Rb2NiMnBr6 [I4/m] / r2SCAN+U+rVV10 / maximum on-site magnetic moment: 4.48 μB / magnetisation μ_0M: 0.12 T / energy of the lowest non-ferromagnetic order relative to the ferromagnetic state: -89.5 meV per magnetic atom
LiBeAl2 [Cmcm] / r2SCAN / magnetization M: 0.00 μB per atom
TlBF4 [C2/c] / r2SCAN+rVV10 / shear modulus μ: 9 GPa / E: 24 GPa
CaGe2F6 [Fdd2] / PBE / formation enthalpy: -2.72 eV atom⁻¹
Cu3Mn2O5F [Cm] / r2SCAN+rVV10 / density ρ: 5.69 g/cm3 / E_coh: 4.54 eV atom⁻¹ / DOS at the Fermi level: 0.315 per eV per atom
ZrTa4W3C8 [R-3m] / r2SCAN / density ρ: 13.80 g/cm3 / E_hull (compound itself excluded from the hull): 168 meV/atom / E_coh: 8.03 eV atom⁻¹ / DOS at the Fermi level: 0.31 per eV per atom
Rb2Na9LiO6 [P-4m2] / HSE06 / computed band gap E_g: 3.36 eV
PtRhO4 [P2/m] / r2SCAN / formation enthalpy: -0.78 eV atom⁻¹
K2Li4Te3 [Pnma] / DD-r2SCANH with spin-orbit coupling / computed band gap E_g: 4.04 eV
Cs4BiO3I [P3m1] / r2SCANh / magnetization M: 0.00 μB per atom
Cs2RbYF6 [Fm-3m] / r2SCAN / atomic volume: 22.5 Å3/atom [measured: volume 22.29 Å³/atom (diffraction)]
Hf4In3 [P6/mmm] / PBE / atomic volume: 21.9 Å3/atom
Li3SmSb2 [P-3m1] / r2SCAN / formation enthalpy: -0.99 eV atom⁻¹
Fr3AlCl6 [R-3c] / r2SCAN+rVV10 / density ρ: 4.11 g/cm3 / E_hull (compound itself excluded from the hull): 45 meV/atom
LuCo4Au [F-43m] / r2SCAN / maximum on-site magnetic moment: 1.86 μB / magnetisation μ_0M: 0.91 T / spin polarization ratio at the Fermi energy (absolute value): 66 % / energy of the lowest non-ferromagnetic order relative to the ferromagnetic state: 73 meV per magnetic atom
LaRe2Si2 [I4/mmm] / r2SCAN / formation enthalpy: -0.46 eV atom⁻¹
IrTeCl [C2/m] / r2SCAN+D4 / formation enthalpy: -0.46 eV atom⁻¹
KInSn2S6 [C2/m] / r2SCAN / formation enthalpy: -0.79 eV atom⁻¹
GdTa2Ge2 [P4/mmm] / r2SCAN / shear modulus μ: 76 GPa / E: 192 GPa
GdPtSi [P-6m2] / r2SCAN / maximum on-site magnetic moment: 7.10 μB / magnetisation μ_0M: 1.40 T / spin polarization ratio at the Fermi energy (absolute value): 11 % / energy of the lowest non-ferromagnetic order relative to the ferromagnetic state: 6 meV per magnetic atom
Ac2AgAl [Fm-3m] / r2SCAN / atomic volume: 31.6 Å3/atom
Li2Fe2(SO4)2F3 [R3] / r2SCAN+U (remark: the magnetic order is undecided) / maximum on-site magnetic moment: 3.96 μB / magnetisation μ_0M: 0.06 T / energy of the lowest non-ferromagnetic order relative to the ferromagnetic state: -43 meV per magnetic atom
Cu7Sb2S9 [C2] / PBE / computed band gap E_g: 0.00 eV
LaNi5P3 [Cmcm] / PBE / magnetization M: 0.00 μB per atom